Simulation summary

compound; space group; system; experimental value; theory; theoretical VBM–CBM gap [eV]
Ni; Fm-3m; (110) surface, 7.3 Å film; bulk Ni (Fm-3m): band gap = 0 eV (a metal, no gap); PBEsol; 0.00
wurtzite ZnO(10-10) surface; -; film 5.7 angstroms in thickness; bulk ZnO (P63mc): band gap = 3.37 eV (300 K); HSE06@PBE; 2.96
α-Fe; -; -; band gap = 0 eV (a metal, no gap); LDA; 0.00
1T-CrTe2; P-3m1; sheet, 1 layer; -; optB88-vdW; 0.00